Calculated properties

* GaP, at a pressure of 0.5 GPa: GLLB-SC conduction-band effective mass 0.32 m0 [experiment: GaP (F-43m) at ambient pressure: electron mass = 0.35 m_e (298 K)]
* w-BN [P63mc, No. 186]: r²SCAN+D3(BJ) conduction-band effective mass 0.40 m0
* cubic LiI [Fm-3m, No. 225], (001) in-plane biaxial strain of +1.5%, no out-of-plane cell relaxation: mBJ (remark: doubtful) conduction-band effective mass 0.56 m0
* cubic Li2Se [Fm-3m, No. 225], constrained to the Li2S lattice: PBEsol conduction-band effective mass 0.34 m0
* tetragonal CdZnS2 [P-4m2, No. 115], constrained to the CdZnSe2 lattice: PBE conduction-band effective mass 0.12 m0
* delta-HAlO2 [Pmn21, No. 31]: PBEsol conduction-band effective mass 0.39 m0
* CaC2-type BaO2: r2SCAN conduction-band effective mass 0.54 m0
* fluorite CaF2, (001) biaxial strain, ε = -0.5%: TPSS conduction-band effective mass 0.56 m0
* rocksalt SrO [Fm-3m, No. 225], (111) biaxial strain, ε = +0.5%: GLLB-SC conduction-band effective mass 0.58 m0 [experiment: unstrained SrO (Fm-3m): electron mass = 0.77 m_e (polaron, Hall mobility)]
* zinc-blende CdSe [F-43m], -2.4% uniaxial strain along [001], other dimensions held: PW91 conduction-band effective mass 0.05 m0 [experiment: CdSe (F-43m): electron mass = 0.119 m_e (film, doped, 10.5 nm, 4.2 K, cyclotron resonance)]
* antifluorite Na2O, under uniaxial strain of -3% in the [001] direction: PBEsol conduction-band effective mass 0.32 m0
* AlN: r²SCAN+D3(BJ) conduction-band effective mass 0.31 m0